{"compound": "strontium indium sulfide", "space_group": "Cccm, No. 66", "method": "DFT-r2SCAN", "r2SCAN gap without the coupling [eV]": 2.75}
{"compound": "C6H10ClN3", "space_group": "C2/c, No. 15", "method": "DFT-r2SCAN", "r2SCAN gap without the coupling [eV]": 3.24}
{"compound": "CsPbRbS2", "space_group": "C2/m, No. 12", "method": "DFT-r2SCAN", "r2SCAN gap without the coupling [eV]": 1.25}
{"compound": "CdHg2MgTe4", "space_group": "I-42m, No. 121", "method": "DFT-r2SCAN", "r2SCAN gap without the coupling [eV]": 0.75}
{"compound": "RaSr2O3", "space_group": "P-3m1", "method": "DFT-r2SCAN", "r2SCAN gap without the coupling [eV]": 3.07}
{"compound": "indium(III) selenide", "space_group": "C2/m, No. 12", "method": "DFT-r2SCAN", "r2SCAN gap without the coupling [eV]": 0.51, "measured": "In2Se3 (α): band gap = 1.2 eV"}
{"compound": "RbAcTiS4", "space_group": "P21/m", "method": "DFT-r2SCAN", "r2SCAN gap without the coupling [eV]": 2.58}
{"compound": "BiBrO2Sr", "space_group": "Cmcm, No. 63", "method": "DFT-r2SCAN", "r2SCAN gap without the coupling [eV]": 3.67}
{"compound": "C11H10ClN3O", "space_group": "P-1, No. 2", "method": "DFT-r2SCAN", "r2SCAN gap without the coupling [eV]": 3.55}
{"compound": "F2La2OSe", "space_group": "R-3m, No. 166", "method": "DFT-r2SCAN", "r2SCAN gap without the coupling [eV]": 3.07}
{"compound": "Ag2O4SiZn", "space_group": "I-4, No. 82", "method": "DFT-r2SCAN", "r2SCAN gap without the coupling [eV]": 0.89}
{"compound": "C22H16Cd3N30S6", "space_group": "P-1", "method": "DFT-r2SCAN", "r2SCAN gap without the coupling [eV]": 3.69}
{"compound": "ClCsF2Tl2", "space_group": "P2_1/m, No. 11", "method": "DFT-r2SCAN", "r2SCAN gap without the coupling [eV]": 3.67}
{"compound": "Ba2N6P2Th", "space_group": "R-3m, No. 166", "method": "DFT-r2SCAN", "r2SCAN gap without the coupling [eV]": 2.08}
{"compound": "BaO8SeV2", "space_group": "Pnma, No. 62", "method": "DFT-r2SCAN", "r2SCAN gap without the coupling [eV]": 2.13, "measured": "band gap = 2.13 eV (powder, UV-vis diffuse reflectance)"}
{"compound": "AsKO5Th", "space_group": "C2/c, No. 15", "method": "DFT-r2SCAN", "r2SCAN gap without the coupling [eV]": 3.54}
{"compound": "C10F14NNa", "space_group": "P-1, No. 2", "method": "DFT-r2SCAN", "r2SCAN gap without the coupling [eV]": 4.00}
{"compound": "Sr4CaAu2O8", "space_group": "I4/mmm", "method": "DFT-r2SCAN", "r2SCAN gap without the coupling [eV]": 1.59}
{"compound": "wollastonite-1A (calcium metasilicate)", "method": "DFT-r2SCAN", "r2SCAN gap without the coupling [eV]": 5.57}
{"compound": "ordered Fr2Te0.5Se0.5", "space_group": "P4/mmm, No. 123", "method": "DFT-r2SCAN", "r2SCAN gap without the coupling [eV]": 1.66}
{"compound": "CsK2CuS2", "space_group": "Pnnm", "method": "DFT-r2SCAN", "r2SCAN gap without the coupling [eV]": 2.65}
{"compound": "NiO7P2", "space_group": "R-3, No. 148", "method": "DFT-r2SCAN", "r2SCAN gap without the coupling [eV]": 1.35}
{"compound": "MoN3Y", "space_group": "P2_1/m, No. 11", "method": "DFT-r2SCAN", "r2SCAN gap without the coupling [eV]": 1.18}
{"compound": "AgI5Tl3", "space_group": "P-62c, No. 190", "method": "DFT-r2SCAN", "r2SCAN gap without the coupling [eV]": 0.97}
{"compound": "Ba2O7Ta2", "space_group": "C2/m, No. 12", "method": "DFT-r2SCAN", "r2SCAN gap without the coupling [eV]": 4.71}
{"compound": "ClCs4F2H", "space_group": "P2/m, No. 10", "method": "DFT-r2SCAN", "r2SCAN gap without the coupling [eV]": 3.62}
{"compound": "LiS3Ta", "space_group": "C2/m, No. 12", "method": "DFT-r2SCAN", "r2SCAN gap without the coupling [eV]": 1.31}
{"compound": "Cu2CdSiSe2S2", "space_group": "Fmm2", "method": "DFT-r2SCAN", "r2SCAN gap without the coupling [eV]": 1.10}
{"compound": "BaBrKSe", "space_group": "P4/mmm, No. 123", "method": "DFT-r2SCAN", "r2SCAN gap without the coupling [eV]": 2.71}
{"compound": "Sr7TiN6", "space_group": "Pbcn", "method": "DFT-r2SCAN", "r2SCAN gap without the coupling [eV]": 1.92}
{"compound": "Mg4O9V2", "space_group": "P-3c1, No. 165", "method": "DFT-r2SCAN", "r2SCAN gap without the coupling [eV]": 2.33}
{"compound": "PtSnTh", "space_group": "F-43m, No. 216", "method": "DFT-r2SCAN", "r2SCAN gap without the coupling [eV]": 0.87}